DFT results

When Al₄As₃In₂Sb₃ (P3m1, No. 156) is calculated with MACE-MPA-0 (machine-learned potential), the single-crystal elastic constant C44 is 19.92 GPa, the Hill-averaged Poisson ratio is 0.312, the theoretical Vickers hardness (H_v, empirical model) is 3.238 GPa, the polycrystalline longitudinal elastic wave velocity v_l is 4.165 km/s, the transverse sound velocity v_t of the polycrystalline aggregate is 2.176 km/s and the θ_D from the mean sound velocity is 237.7 K.
When SbZn₂Zr (I-4m2, No. 119) is calculated with MACE-MPA-0 (machine-learned potential), the single-crystal elastic constant C44 is 60.77 GPa, the Hill-averaged Poisson ratio is 0.243, the polycrystalline longitudinal elastic wave velocity v_l is 4.856 km/s, the transverse sound velocity v_t of the polycrystalline aggregate is 2.831 km/s and the θ_D from the mean sound velocity is 353.5 K.
When BeCdGeS₄ (I-4, No. 82) is calculated with MACE-MPA-0+D3(BJ) (machine-learned potential), the single-crystal elastic constant C44 is 38.51 GPa, the largest normal-mode wavenumber at the simulation cell's Brillouin-zone center is 542.5 1/cm, the Hill-averaged Poisson ratio is 0.293, the polycrystalline longitudinal elastic wave velocity v_l is 4.753 km/s, the transverse sound velocity v_t of the polycrystalline aggregate is 2.573 km/s and the θ_D from the mean sound velocity is 313.2 K.
We ran DFT-HSE06 on CaGa3 (Pm-3m) and found that its single-crystal elastic constant C44 is 38.04 GPa, its Hill-averaged Poisson ratio is 0.204, its polycrystalline longitudinal elastic wave velocity v_l is 4.236 km/s, its transverse sound velocity v_t of the polycrystalline aggregate is 2.584 km/s and its θ_D from the mean sound velocity is 311.6 K.
We ran rVV10 on BaO₆SSe (R3, No. 146) and found that its single-crystal elastic constant C44 is 2.13 GPa, its largest normal-mode wavenumber at the simulation cell's Brillouin-zone center is 1166 1/cm, its enthalpy of mixing ΔH_mix from the R3 end members BaS₂O₆ and BaSe₂O₆ is 0.317 meV atom⁻¹, its Hill-averaged Poisson ratio is 0.280, its polycrystalline longitudinal elastic wave velocity v_l is 1.989 km/s and its transverse sound velocity v_t of the polycrystalline aggregate is 1.099 km/s.
We ran PET-OMat-S (machine-learned potential) on YHfPt4Al2 (P-6m2) and found that its single-crystal elastic constant C44 is 48.45 GPa, its Hill-averaged Poisson ratio is 0.337, its polycrystalline longitudinal elastic wave velocity v_l is 4.141 km/s, its transverse sound velocity v_t of the polycrystalline aggregate is 2.053 km/s and its θ_D from the mean sound velocity is 261.3 K.
We ran PET-OMAD-S (machine-learned potential) on Ti4CSb2N (P-3m1) and found that its single-crystal elastic constant C44 is 93.38 GPa, its Hill-averaged Poisson ratio is 0.287, its polycrystalline longitudinal elastic wave velocity v_l is 6.103 km/s, its transverse sound velocity v_t of the polycrystalline aggregate is 3.333 km/s and its θ_D from the mean sound velocity is 455.8 K.
We ran DFT-PBEsol on ordered In₂P₀.₅Sb₀.₅Bi (P-4m2, No. 115) and found that its single-crystal elastic constant C44 is 20.84 GPa, its Hill-averaged Poisson ratio is 0.327, its polycrystalline longitudinal elastic wave velocity v_l is 3.202 km/s, its transverse sound velocity v_t of the polycrystalline aggregate is 1.623 km/s and its θ_D from the mean sound velocity is 167.8 K.
We ran PET-MAD-S 1.6 (machine-learned potential) on C₂HfTi₂ (R-3m, No. 166) and found that its single-crystal elastic constant C44 is 59.25 GPa and its Hill-averaged Poisson ratio is 0.256.
When Cl₄Cu₂Zn (P-42m, No. 111) is calculated with PET-OMat-S+D3(BJ) (machine-learned potential), the single-crystal elastic constant C44 is 18.11 GPa, the largest normal-mode wavenumber at the simulation cell's Brillouin-zone center is 280.8 1/cm, the Hill-averaged Poisson ratio is 0.351, the polycrystalline longitudinal elastic wave velocity v_l is 3.503 km/s, the transverse sound velocity v_t of the polycrystalline aggregate is 1.680 km/s and the θ_D from the mean sound velocity is 204.6 K.
When RbCdIrCl6 (P312) is calculated with MACE-MPA-0+D3(BJ) (machine-learned potential), the single-crystal elastic constant C44 is 8.00 GPa, the Hill-averaged Poisson ratio is 0.303, the polycrystalline longitudinal elastic wave velocity v_l is 2.627 km/s, the transverse sound velocity v_t of the polycrystalline aggregate is 1.396 km/s and the θ_D from the mean sound velocity is 150.2 K.
As measured, O4VY (I41/amd) has a C44 of 48.2 GPa (zircon, 300 K, ultrasonic). As measured, O4VY (I41/amd) has a Poisson's ratio of 0.33 (single crystal, Nd-doped). When zircon-type O₄VY is calculated with DFT-r2SCAN, the single-crystal elastic constant C44 is 49.99 GPa, the largest normal-mode wavenumber at the simulation cell's Brillouin-zone center is 915.1 1/cm, the Hill-averaged Poisson ratio is 0.332, the polycrystalline longitudinal elastic wave velocity v_l is 7.078 km/s, the transverse sound velocity v_t of the polycrystalline aggregate is 3.551 km/s and the θ_D from the mean sound velocity is 500.0 K.
We ran MACE-MPA-0 (machine-learned potential) on Cu₃Se₂ (R32, No. 155) and found that its single-crystal elastic constant C44 is 19.14 GPa, its Hill-averaged Poisson ratio is 0.332, its polycrystalline longitudinal elastic wave velocity v_l is 3.564 km/s, its transverse sound velocity v_t of the polycrystalline aggregate is 1.788 km/s and its θ_D from the mean sound velocity is 230.2 K.
We ran MACE-MPA-0 (machine-learned potential) on BiCsS₂ (R3m, No. 160) and found that its single-crystal elastic constant C44 is 17.33 GPa, its Hill-averaged Poisson ratio is 0.286, its polycrystalline longitudinal elastic wave velocity v_l is 3.316 km/s, its transverse sound velocity v_t of the polycrystalline aggregate is 1.815 km/s and its θ_D from the mean sound velocity is 190.5 K.
When CGeSi₄ (P3m1, No. 156) is calculated with PET-OMAD-S (machine-learned potential), the single-crystal elastic constant C44 is 51.12 GPa, the Hill-averaged Poisson ratio is 0.257, the theoretical Vickers hardness (H_v, empirical model) is 8.703 GPa, the polycrystalline longitudinal elastic wave velocity v_l is 7.414 km/s, the transverse sound velocity v_t of the polycrystalline aggregate is 4.241 km/s and the θ_D from the mean sound velocity is 545.5 K.
Experimentally, CO2 (Pa-3) has a Poisson's ratio of 0.26 (80 K), a longitudinal speed of sound of 2.9 km/s (80 K, sound velocity measurement by Yamashita and Kato) and a transverse speed of sound of 1.65 km/s (80 K, sound velocity measurement by Yamashita and Kato). Experimentally, CO2 (solid, Pa-3) has a Debye temperature of 140 K (calorimetric, from low-temperature heat capacity). We ran DFT-PBEsol on α-cristobalite-like CO₂ and found that its single-crystal elastic constant C44 is 194.1 GPa, its largest normal-mode wavenumber at the simulation cell's Brillouin-zone center is 1242 1/cm, its Hill-averaged Poisson ratio is 0.112, its polycrystalline longitudinal elastic wave velocity v_l is 9.900 km/s, its transverse sound velocity v_t of the polycrystalline aggregate is 6.543 km/s and its θ_D from the mean sound velocity is 1086 K.
We ran PET-MAD-S 1.6 (machine-learned potential) on Sc4InAl (P-6m2) and found that its single-crystal elastic constant C44 is 41.33 GPa, its Hill-averaged Poisson ratio is 0.227, its polycrystalline longitudinal elastic wave velocity v_l is 5.578 km/s, its transverse sound velocity v_t of the polycrystalline aggregate is 3.314 km/s and its θ_D from the mean sound velocity is 388.6 K.
We ran PET-OMAD-S (machine-learned potential) on MgCuZn (I4mm) and found that its single-crystal elastic constant C44 is 67.14 GPa, its Hill-averaged Poisson ratio is 0.294, its polycrystalline longitudinal elastic wave velocity v_l is 4.582 km/s, its transverse sound velocity v_t of the polycrystalline aggregate is 2.473 km/s and its θ_D from the mean sound velocity is 336.0 K.
We ran PET-OMat-S (machine-learned potential) on Ga₂Ni₃W (P4/mmm, No. 123) and found that its single-crystal elastic constant C44 is 102.8 GPa, its Hill-averaged Poisson ratio is 0.380, its polycrystalline longitudinal elastic wave velocity v_l is 4.691 km/s, its transverse sound velocity v_t of the polycrystalline aggregate is 2.067 km/s and its θ_D from the mean sound velocity is 298.2 K.
We ran DFT-PBEsol on half-Heusler CoSnTa and found that its single-crystal elastic constant C44 is 81.14 GPa, its Hill-averaged Poisson ratio is 0.282, its polycrystalline longitudinal elastic wave velocity v_l is 5.120 km/s, its transverse sound velocity v_t of the polycrystalline aggregate is 2.821 km/s and its θ_D from the mean sound velocity is 363.8 K.
We ran PET-OMAD-S (machine-learned potential) on GeRb₂Te₄Zn (I-42m, No. 121) and found that its single-crystal elastic constant C44 is 9.33 GPa, its Hill-averaged Poisson ratio is 0.258, its polycrystalline longitudinal elastic wave velocity v_l is 2.586 km/s, its transverse sound velocity v_t of the polycrystalline aggregate is 1.476 km/s and its θ_D from the mean sound velocity is 152.5 K.
When CdF₆Na₃ (R3, No. 146) is calculated with SevenNet-l3i5 (machine-learned potential), the single-crystal elastic constant C44 is 17.23 GPa, the Hill-averaged Poisson ratio is 0.334, the polycrystalline longitudinal elastic wave velocity v_l is 4.162 km/s, the transverse sound velocity v_t of the polycrystalline aggregate is 2.078 km/s and the θ_D from the mean sound velocity is 282.3 K.
We ran MACE-MPA-0 (machine-learned potential) on AlAs₆In₆Sb (R3m, No. 160) and found that its single-crystal elastic constant C44 is 17.28 GPa, its Hill-averaged Poisson ratio is 0.324, its theoretical Vickers hardness (H_v, empirical model) is 3.028 GPa, its polycrystalline longitudinal elastic wave velocity v_l is 3.863 km/s, its transverse sound velocity v_t of the polycrystalline aggregate is 1.971 km/s and its θ_D from the mean sound velocity is 212.6 K.
We ran DFT-PBEsol on Br₂IK (P6₃/mmc, No. 194) and found that its single-crystal elastic constant C44 is -0.11 GPa.